## RhPd5 (P4/mmm), -2% biaxial strain in the (100) plane
HSE06 results
remark: without LO-TO splitting
ω_max(Γ): 242 cm-1

## rhombohedral InGa3BAs5 (R3m, No. 160)
HSE03 results
DOS within ~0.2 eV of E_F: 0.024 states/eV per atom

## trigonal Cs2AgIrCl6 (P-3m1, No. 164)
WC results
theoretical energy band gap: 1.90 eV

## ZnS (R3m), +3% biaxial strain in the (0001) plane
PBEsol results
strain energy per atom: 16.27 meV/atom
mean biaxial stress (tension positive): 4.347 GPa

## tetragonal Au3AsSe4 (I-42m, No. 121)
PBEsol results
heat of formation: 0.10 eV per atom

## hexagonal Mg3Y3PdSi2 (P-62m, No. 189)
optB86b-vdW results
DOS within ~0.2 eV of E_F: 0.409 states/eV per atom

## orthorhombic BeHgCdS3 (Imm2, No. 44)
rSCAN results
remark: doubtful: it includes the strain energy of another functional's geometry
heat of formation: -0.66 eV per atom

## hexagonal CaCuAl (P-62m, No. 189)
mBEEF results
V/N: 20.2 Å3/atom

## monoclinic KHBrI (Pm, No. 6)
PBEsol results
heat of formation: -0.99 eV per atom

## tetragonal TaRhAu2 (P4/mmm, No. 123), at the lattice parameters of TaRhNi2
r2SCAN results
theoretical energy band gap: 0.00 eV

## tetragonal Cd3SnSe4 (I-42m, No. 121), uniaxial strain ∥ [100]: +2%
MACE-MPA-0 (machine-learned potential) results
V/N: 32.6 Å3/atom

## cubic Mo6RuAl (Pm-3, No. 200)
LDA results
remark: doubtful: the average over energy may be far from the value at the Fermi level itself, and can even change the other way
DOS within ~0.2 eV of E_F: 1.251 states/eV per atom

## moganite (SiO2) (C2/c), +1.5% biaxial strain in the (100) plane
PBEsol results
strain energy per atom: 0.801 meV/atom
mean biaxial stress (tension positive): 0.644 GPa

## cubic MoMn2Si (Fm-3m, No. 225)
r2SCAN results
elastic tensor component C44: 141.8 GPa
Hill-averaged Poisson ratio: 0.287
polycrystalline P-wave velocity: 7.601 km s⁻¹
polycrystalline shear wave velocity: 4.154 km s⁻¹
elastic-constant Debye temperature T_D: 604.9 K

## triclinic MgGa2SeS2Te (P1, No. 1)
HSE06 results
remark: doubtful: it includes the strain energy of another functional's geometry
ΔE_mix vs. P1 MgGa2Se3Te and P1 MgGa2S3Te: 1.879 meV/atom

## orthorhombic TaHf2MoCo2 (Fmm2, No. 42)
PBEsol results
lowest zone-center optical phonon frequency (negative if imaginary): 83.68 cm-1
e-ph coupling constant: 0.646
average distance an electron travels between collisions at room temperature: 2.081 nm

## tetragonal MgAl3 (I4/mmm, No. 139), at the lattice parameters of VAl3
HISS results
remark: without LO-TO splitting
ω_max(Γ): 427 cm-1

## tetragonal LaBi2O4Br (P4/mmm, No. 123), uniaxial strain ∥ [100]: -1.6%
r2SCAN results
V/N: 18.5 Å3/atom

## monoclinic Li2ThGeSe2S2 (P2/m, No. 10)
HSE06 results
mean Se–neighbor distance (6 nearest neighbors): 2.816 Å
mean S–neighbor distance (6 nearest neighbors): 2.816 Å

## tetragonal AgIn3As2Se2 (P-4m2, No. 115)
SevenNet-l3i5 (machine-learned potential) results
elastic tensor component C44: 20.71 GPa
Hill-averaged Poisson ratio: 0.340
polycrystalline P-wave velocity: 3.639 km s⁻¹
polycrystalline shear wave velocity: 1.794 km s⁻¹
elastic-constant Debye temperature T_D: 194.4 K

## cubic PdMn7 (Fm-3m, No. 225)
HSE06 results
net magnetic moment μ: 3.78 Bohr magnetons per atom

## MgBeGe2As4 (I-4)
HSE06 results
theoretical energy band gap: 1.27 eV

## ReFeCo (P3m1)
PBEsol results
polycrystalline P-wave velocity: 5.431 km s⁻¹
polycrystalline shear wave velocity: 2.878 km s⁻¹
elastic-constant Debye temperature T_D: 417.0 K

## ZnCdSe2 (Cm), at 1 GPa
GW (G0W0@HSE06) results
theoretical lowest direct bandgap: 2.280 eV
experimental value: ZnCdSe2 (alloy, F-43m) at ambient pressure: band gap = 2.1 eV (experimental value quoted from Adachi's 2009 compilation)